1. amorphous In-Ga-Zn oxide (In:Ga:Zn = 3:2:1), In atom (neighbours O at 2.04, 2.05, 2.12 and 2.34 Å; nearest metal Ga at 3.15 Å; 2.19 Å from the defect) at an O vacancy (charge +1; the missing O was bonded to 2 In and 2 Ga; nearest metals Ga at 1.8 Å, Ga at 1.9 Å, In at 2.2 Å, In at 2.4 Å and Ga at 3.5 Å): r²SCAN (remark: not checked against measurements; a learned potential made the glass; this method's Ga and In couplings were 30 to 70% too small in two measured radicals; the isotropic part lacks core polarization; this form is never the stable one in HSE06) A_iso(¹¹⁵In) -28.7 MHz, ¹¹⁵In hyperfine coupling tensor principal component (smallest in magnitude) -23.2 MHz, principal hyperfine parameter Aii of ¹¹⁵In (second largest in magnitude) -31.2 MHz, ¹¹⁵In A-tensor principal value (largest by absolute value) -31.8 MHz
2. gaseous IrF3(NH2), name: amidotrifluoroiridium: B2GP-PLYP-D3(BJ)//ωB97X-D3(BJ) (remark: not checked against measurements) vertical ionisation energy (VIE) 10.56 eV, vertical electron affinity (VEA) 3.05 eV, EA_ad 3.36 eV, anion vertical detachment energy 3.66 eV
3. Si(100)-(2×1) surface made up of H–Si–Si–NH2 dimers with all NH2 groups on one side of the row, band of the wag of NH2 bonded to Si (mixed with the Si-N stretch of NH2 bonded to Si; the higher in wavenumber of 2 such; one mode per cell) at the reacting site after the step N-H* + MoO2Cl2 → N-MoO2Cl* + HCl, 1.2 nm² per periodic cell: r²SCAN+rVV10 (remark: the product may have lower forms) portion of the band attributable to the stated motion 64 %
4. Ir in Fm-3m, no. 225, randomly located boron interstitial defects (B_i), 2.9 defects per 100 lattice sites: GGA-PBEsol typical nearest-neighbor distance d(B–B) 4.97 angstrom, typical dNN(B→Ir) 2.05 angstrom, typical nearest-neighbor distance d(Ir–Ir) 2.65 angstrom
5. Cu in Fm-3m, jump of one host Cu atom into a neighboring Cu vacancy, 2.53 Å jump with fractional vector 0, 0.5, 0.5: RPBE + a wind-force scattering model (remark: the same calculation in r2SCAN missed its lab check) K (= Z*w·ρ, j ∥ jump direction, negative along the electron flow) -54 uOhm cm
6. monoclinic O2Zr in P21/c, no. 14, point defect N_{i}, charge +2, spin 1/2, about C1 symmetry, nucleus: Zr with 7 O at 2.03 to 2.28 Å, 2.96 Å from the atom with the most spin: r²SCAN on HSE06 geometries (remark: the isotropic part is numerically unsure by about 3 MHz; the isotropic part lacks core polarization; in a test radical the isotropic part was over 25% off the all-electron value) a_iso(⁹¹Zr) -13.8 MHz
7. clean C54-TiSi2(001) surface, reaction Hf(NMe2)4 → C8H23HfN4* + H* (by C-H scission; Hf(NMe2)4 = tetrakis(dimethylamido)hafnium) at a full inhibitor layer of 3-hexyne (bound by hexyne → C6H9* + H*; 2.6 per nm²), less one molecule per cell,, in-plane cell area 1.57 nm²: optB88-vdW//r²SCAN+rVV10 (remark: not checked against measurements; the slab has a lower form) final-state energy with products adsorbed, relative to reactants at infinite separation -1.80 eV
8. dipolar dissociation (DD) channel e⁻ + LuH3 → H⁻ + [LuH2]⁺ + e⁻ (gas phase): B2GP-PLYP-D3(BJ)//ωB97X-D3(BJ) (remark: not checked against measurements) 0 K thermochemical limit for the reaction 8.84 eV
9. H-covered Ge(111), reaction PH3(g) + H* → PH2* + H2(g) (exchange with a surface group; the two bonds swap partners) at a surface Ge atom, in-plane supercell area 1.25 nm²: r²SCAN+rVV10 d_P-Ge (new bond, final state) 2.34 angstrom
10. cluster of 5 Sb atoms on the clean (100) surface of distorted cubic TaN, not reacted with the substrate: r²SCAN+rVV10 (remark: this method missed its lab check; a larger cell may hold a lower, longer shape; the slab's magnetism may be an artefact; a soft, vacancy-free slab, unlike the real crystal) energy of the heaped or upright form less the flat-lying form 0.71 eV
11. SiC (polytype 3C, space group F-43m, dopant Te, Si-site dopant occupancy 3.12%, concentration 1.5×10²¹ cm⁻³), periodically repeated neutral impurity with -43m point symmetry, at the pure host's r2SCAN lattice constants, SOC not included: r²SCAN (remark: the same calculation in HSE06 missed its lab check; another form is close in energy, and other methods may prefer it) computed doping-induced band gap change between the host-like band edges -0.101 eV
12. W in Im-3m, no. 229, ledge along [1-10] on the (110)-oriented surface, W atom coordinated by 13 atoms within 3.28 Å, non-reconstructed (7 7 -2) vicinal with single-height steps separating terraces of width 11.1 Å: GGA-PBEsol outward displacement from the bulk position normal to the vicinal surface 0.08 angstrom, average change from bulk in the lengths of bonds to neighboring atoms -0.4 %, occupied d-band center relative to the Fermi level -2.81 eV
13. gas-phase dissociation CH2C≡CH → C2H + CH2, parent molecule: propargyl radical: B2GP-PLYP-D3(BJ)//ωB97X-D3(BJ) (remark: not checked against measurements) bond cleavage energy at 0 K 6.33 eV
14. La7Ir3 intermetallic in P63mc, no. 186: r²SCAN unit-cell parameter a 10.158 angstrom, unit cell dimension c 6.621 angstrom [expt.: a = 10.238, c = 6.469 Å (hexagonal Th7Fe3 type, diffraction)]
15. Al3Sc intermetallic in Pm-3m, no. 221, freestanding [111]-oriented nanowire, 1.31 nm in diameter,, periodic Al42Sc14 cell of 56 atoms, current parallel to the wire at 300 K, weighted by atomic-sphere projections: r²SCAN ballistic conductance fraction at undercoordinated sites 76.0 %
16. RuAl6 intermetallic in Cmcm, no. 63, after r2SCAN structural relaxation, unit cell with b < a < c: LAK + Boltzmann transport with a constant mean free path (remark: not checked against measurements) transverse ordinary magnetoresistance Δρ/ρ0 (three-axis mean, B × mean free path = 100 T·nm) 3.7 %, transverse ordinary magnetoresistance Δρ/ρ0 (three-axis mean, B × mean free path = 1000 T·nm) 110 %, longitudinal orbital MR ratio [ρ(B) − ρ(0)]/ρ(0) at Bℓ = 100 T nm, three-axis mean 2.0 %, longitudinal orbital MR ratio [ρ(B) − ρ(0)]/ρ(0) at Bℓ = 1000 T nm, three-axis mean 23 %